Task: estimate the r2SCAN result for NaIr2As2 (#139).
Answer: volume 19.8 Å³ per atom

Q: What does r2SCAN+rVV10 give for empressite (AgTe)?
A: The volume is 25.9 Å³ per atom.
Measurements on AgTe (Pnma) find a volume of 25.74 Å³/atom (diffraction).

Q: What does r2SCAN+rVV10 give for ThP (Fm-3m)?
A: The volume is 25.1 Å³ per atom.
In experiments on ThP (Fm-3m), the volume is 24.69 Å³/atom (diffraction).

Task: estimate the r2SCAN result for RbBi2O2F3 (#63).
Answer: volume 16.9 Å³ per atom

Q: What does r2SCAN+D4 give for NOClF4 (I4/m)?
A: The volume is 13.9 Å³ per atom.

Q: What does r2SCAN give for K7Sr2P (#164)?
A: The volume is 63.6 Å³ per atom.

Task: estimate the r2SCAN+rVV10 result for Mg2ZnBN3 (Pmmm).
Answer: volume 12.5 Å³ per atom

Task: estimate the r2SCAN+rVV10 result for Hf2Ta3Re (#166).
Answer: volume 18.9 Å³ per atom

Task: estimate the r2SCAN result for dihafnium selenide (#164).
Answer: volume 21.0 Å³ per atom

Task: estimate the r2SCAN result for Mg3Ti2B10 (#191).
Answer: volume 9.1 Å³ per atom

Task: estimate the r2SCAN result for Li2MgIrGe (#160).
Answer: volume 14.7 Å³ per atom

Task: estimate the r2SCAN result for Hf2PoO6 (#162).
Answer: volume 13.4 Å³ per atom